Q: What does HSEsol give for a sheet of CdGeBr2Cl4?
A: The calculated band gap is 3.46 eV.

Q: What does PW91 give for orthorhombic Nb4C3 in Fmmm?
A: The calculated band gap is 0.00 eV.

Experimentally, InSb (F-43m) has a band gap of 0.17 eV (298 K).
Task: estimate the DFT (r2SCAN) result for zinc-blende InSb in F-43m.
Answer: calculated band gap 0.29 eV

Task: estimate the PBEsol0 result for Pb2SnGeCl8 in P2/m.
Answer: calculated band gap 4.14 eV

Experiment gives BP (zincblende, F-43m) a band gap of 2.1 eV (300 K).
Task: estimate the DFT (LDA) result for wurtzite boron monophosphide.
Answer: calculated band gap 0.87 eV

As measured, bulk LiGaS2 (Pna21) has a band gap of 4.15 eV.
Q: What does HSE06@PBE give for the (100) face of orthorhombic lithium gallium disulfide in Pmn21 (9.5 Å thick film)?
A: The calculated band gap is 3.51 eV.

In experiments on bulk MgSiN2 (Pna21), the band gap is 5.6 eV (X-ray emission and absorption).
Q: What does DFT-PBE give for the (11-20) face of trigonal magnesium silicon nitride in P3m1 (9.3 Å thick film)?
A: The calculated band gap is 1.68 eV.

Task: estimate the PBE+D4 result for rhombohedral Bi3Se4 in R-3m.
Answer: calculated band gap 0.00 eV

Q: What does PBE0@PBE give for β-trigermanium tetranitride in P63/m?
A: The calculated band gap is 4.05 eV.

In the lab, bulk AlAs (F-43m) shows a band gap of 2.16 eV.
Task: estimate the hybrid DFT (HSE06) result for the (110) surface of zinc-blende AlAs in F-43m (4.0 Å film).
Answer: calculated band gap 2.62 eV

Task: estimate the HSE06@PBE result for the (001) surface of rock-salt MgS in Fm-3m (7.8 Å film).
Answer: calculated band gap 3.81 eV

Task: estimate the DFT-PBE result for a slab model of the (11-20) surface of scandium diboride (roughly 11 Å in thickness, outermost Sc sites occupied by Hf).
Answer: calculated band gap 0.00 eV

Task: estimate the MS2 result for a slab model of the (111) surface of copper (approximately 8 Å thick).
Answer: calculated band gap 0.00 eV

Measurements on bulk Cs2PtI6 (Fm-3m) find an optical gap of 1.3 eV (powder, UV-vis-NIR with integrating sphere).
Q: What does DFT (r2SCAN) give for the (111) face of vacancy-ordered double perovskite cesium hexaiodoplatinate(IV) (19.5 Å thick film)?
A: The calculated band gap is 0.89 eV.

Task: estimate the DFT-PBEsol result for the (100) face of tetragonal SnSi2Ge3 in I-4m2 (hydrogen-terminated film, 4.1 Å thick).
Answer: calculated band gap 1.38 eV

Measurements on MgZn2O3 (alloy, P63mc) find a band gap of 3.99 eV (film, optical transmission).
Task: estimate the HSE06@PBE result for the (010) face of orthorhombic MgZn2O3 in Imm2 (9.7 Å thick film).
Answer: calculated band gap 3.49 eV

Q: What does HSE06@PBE give for the (001) face of thenardite (anhydrous sodium sulfate) in Fddd (6.2 Å thick film)?
A: The calculated band gap is 6.47 eV.

Task: estimate the DFT-PBE result for the (110) face of tetragonal PtAl4 in I4/m (13.1 Å thick film).
Answer: calculated band gap 0.00 eV

Task: estimate the DFT (r2SCAN) result for the (110) face of tetragonal Pb4CdTe5 in I4/m (21.2 Å thick film).
Answer: calculated band gap 0.70 eV

Q: What does BLYP give for the (101) face of tetragonal copper monoxide in P42/mmc (5.0 Å thick film)?
A: The calculated band gap is 0.00 eV.

Task: estimate the HSE06@PBE result for trigonal Cd3SeTe2 in P31m.
Answer: calculated band gap 1.11 eV

When bulk In3PAs2 (alloy, F-43m) is measured, the band gap is 0.7 eV (0 K, transmission edge and photoluminescence).
Task: estimate the PW91 result for the (100) face of orthorhombic In3PAs2 in Imm2 (8.5 Å thick film).
Answer: calculated band gap 1.03 eV

When PbWO4 (I41/a) is measured, the band gap is 3.9 eV (scheelite).
Q: What does GW (G0W0@PBEsol) give for scheelite-type lead(II) tungstate?
A: The calculated band gap is 4.70 eV.

Experimentally, bulk CoTi (Pm-3m) has a band gap of 0 eV (a metal, no gap).
Q: What does DFT-PBEsol give for the (110) face of cubic CoTi in Pm-3m (12.5 Å thick film) (remark: doubtful)?
A: The calculated band gap is 0.00 eV.